DFT results

AlIn3N4 [P-43m]
functional: PET-OMat-S+D3(BJ) (machine-learned potential)
average volume per atom: 14 A^3/atom

BaSr4 [R-3m]
functional: r²SCAN
average volume per atom: 58 A^3/atom

BaHf2O6Sr [P4/mmm]
functional: r²SCAN
average volume per atom: 14 A^3/atom

Heusler TiCo2Sn [Fm-3m]
functional: CHGNet 0.3.0 (machine-learned potential)
average volume per atom: 14 A^3/atom
measured: volume 14.02 Å³/atom (diffraction)

AlInN8Sc6 [Pmm2]
functional: PBEsol
average volume per atom: 11 A^3/atom

CdHgLu2 [I4/mmm]
functional: PBE
average volume per atom: 25 A^3/atom

LiSbTe2 [R-3m]
functional: PET-OMAD-S (machine-learned potential)
average volume per atom: 27 A^3/atom

GeO4Si [P2]
functional: PBEsol
average volume per atom: 13 A^3/atom

Ge3S2Sb2SeTe3 [Cm]
functional: PET-MAD-S 1.6 (machine-learned potential)
average volume per atom: 29 A^3/atom

ZrTa4C5 [Immm]
functional: PET-OMAD-S (machine-learned potential)
average volume per atom: 11 A^3/atom

HfN6Nb3Ti2 [C2/m]
functional: PBEsol
average volume per atom: 10 A^3/atom

NbSi4Ti [Amm2]
functional: PBEsol
average volume per atom: 14 A^3/atom